First-principles data

| formula | symmetry | case | method | remark | result | measured |
|---|---|---|---|---|---|---|
| ScAgS₂ | R3m, #160 | - | r²SCAN+rVV10 | - | atomic volume 21 Å^3/atom | - |
| MgLiKSe₂ | I-4m2, #119 | neutral Se-site vacancy, Se-rich regime | HSE06 hybrid DFT | - | formation enthalpy 4.1 eV | - |
| C14 Mn₂Ti | - | (10-12)-oriented surface | r2SCAN meta-GGA | - | electron work function 3.9 eV | - |
| Nd2BC | C2/m | (40-1) surface | vdW-DF3-opt2 | - | surface energy γ 1.2 J m⁻² | - |
| monoclinic Cu₂GeS₃ | Cc, #9 | - | r2SCAN meta-GGA | - | E_form -0.4 eV atom⁻¹ | formation enthalpy -213.7 kJ/mol, or -0.3691 eV/atom (298 K, EMF with Cu4RbCl3I2 solid electrolyte) |
| Ir₃TaTi₄ | Im-3m, #229 | - | r2SCAN meta-GGA | - | mass density 12.98 g cm⁻³; energy above the convex hull of competing phases 21 meV/atom; crystal binding energy relative to isolated atoms 6.79 eV atom⁻¹; D(EF) 0.44 per eV per atom | - |
| La2Te2S | Pnma | - | r²SCAN+rVV10 | - | incompressibility 47 GPa | - |
| In₂Pd₃La | P6/mmm, #191 | - | r2SCAN meta-GGA | - | G-modulus 43 GPa; Young modulus 114 GPa | - |
| VTi₇N₈ | Fm-3m, #225 | - | r2SCAN meta-GGA | - | largest atom-resolved magnetic moment 1.44 Bohr magnetons; magnetization 0.09 T; abs(P(EF)) 17 %; ferromagnetic stabilization energy relative to the lowest competing magnetic order 72 meV per magnetic atom | - |
| HfCdO₃ | Pnma, #62 | - | r2SCAN meta-GGA | - | mass density 9.06 g cm⁻³; energy above the convex hull of competing phases 20 meV/atom; crystal binding energy relative to isolated atoms 5.97 eV atom⁻¹ | - |
| SrSn3Se4 | Pm | - | r²SCAN+rVV10 | - | atomic volume 28 Å^3/atom | - |
| NdLiO₂ | P2₁/c, #14 | - | HSE06 (on a learned potential's structures, which DFT didn't relax again where its forces were small, with any size correction from that potential's own relaxations, and in HSE06's lattice) | - | HSE06 3D percolation barrier for interstitial H migration 0.766 eV | - |
| MoRu3 | P63/mmc | dilute Cu solute | r2SCAN meta-GGA | - | solution energy of Cu relative to its pure element 0.34 eV; E_sol(Cu) at the solubility limit 0.34 eV; ΔV per Cu atom -1.6 Å^3; enthalpy of solution at saturation relative to that from the pure element 0.00 eV | - |
| AgAu5 | C2/m | - | r2SCAN meta-GGA | - | mass density 17.29 g cm⁻³; energy above the convex hull of competing phases 1 meV/atom; crystal binding energy relative to isolated atoms 3.37 eV atom⁻¹; D(EF) 0.26 per eV per atom | - |
| Zr₃Hf | P6₃/mmc, #194 | (11-21)-oriented surface | r2SCAN meta-GGA | on (11−21), O nearest to Hf and Zr, H to Zr | r2SCAN H₂O* dissociation barrier 0.10 eV; r2SCAN TS energy for H₂O dissociation relative to the gas-phase molecule and clean surface -0.983 eV | - |
| Ga₂BaSi₂O₈ | C2/c, #15 | - | r2SCAN meta-GGA | - | magnetic moment per atom 0.0 μB per atom | - |
| Y3ZnC3 | Pmma | - | r²SCAN+D4 | - | magnetic moment per atom 0.0 μB per atom | - |
| IrSr₂O₄ | I4/mmm, #139 | - | r2SCAN meta-GGA | - | G-modulus 68 GPa; Young modulus 178 GPa | - |
| BiErO₃ | Ibca, #73 | - | HSE06 hybrid DFT | 4f moments left out | magnetic moment per atom 0.0 μB per atom | - |
| GaY₃S₆ | Cmc2₁, #36 | - | r2SCAN meta-GGA | - | G-modulus 33 GPa; Young modulus 85 GPa | - |
| NiCo₄Zr₅ | P4/mmm, #123 | (001)-oriented surface | RPBE | - | ΔE_H (RPBE) -0.71 eV; RPBE adsorption energy of OH -1.85 eV; ΔE(*H) − ΔE(*OH) (GGA-RPBE) 1.13 eV | - |
| Cu₂RuY₃ | P4/mmm, #123 | - | r²SCAN, from the Fermi surface | - | average plasma frequency 4.61 eV | - |
| AlSmCaO₄ | I4mm, #107 | (101)-oriented surface | r2SCAN meta-GGA | - | surface energy γ 1.6 J m⁻² | - |
| AlCuSiSe₄ | I-4, #82 | - | the study of doping limits (r²SCAN+rVV10, against HSE06's band edges) | - | n-type Fermi-level pinning position below the conduction band edge 1.509 eV; p-type doping limit relative to the valence band maximum 0.39 eV | - |
| Cu₁₁La₃ | Immm, #71 | - | r²SCAN+rVV10 | - | mass density 7.99 g cm⁻³; energy above the convex hull of competing phases 22 meV/atom; crystal binding energy relative to isolated atoms 4.27 eV atom⁻¹; D(EF) 0.39 per eV per atom | - |
| alpha-Ta5Si3 | I4/mcm | (102) surface | r2SCAN meta-GGA | - | electron work function 4.3 eV | - |
| orthorhombic InS | Pnnm, #58 | - | DD-RSH-CAM with spin-orbit coupling | - | calculated difference between the lowest direct and fundamental band gaps (E_dir − Eg) in DD-RSH-CAM 0.59 eV | - |
| PtNb₂Te₆ | C2/m, #12 | - | optB86b-vdW | - | magnetic moment per atom 0.0 μB per atom | - |
| SrCu2SiS4 | P3121 | - | a calculation of effective masses (r²SCAN on HSE06's structure, without spin-orbit coupling) | - | energy separation between the highest and second-highest valence bands at the VBM k-point 0.19 eV | - |
| ZnCd₂S₃ | Cmc2₁, #36 | (310)-oriented surface | r²SCAN+rVV10 | - | surface energy γ 0.6 J m⁻² | - |
| AgNaTe | F-43m, #216 | ISPIN = 1 | r²SCAN+rVV10 | - | calculated Eg 1.0 eV | - |
| Al₁₈Ni₉Mn₈Ti | C2/m, #12 | (010)-oriented surface | r2SCAN meta-GGA | - | surface energy γ 1.8 J m⁻² | - |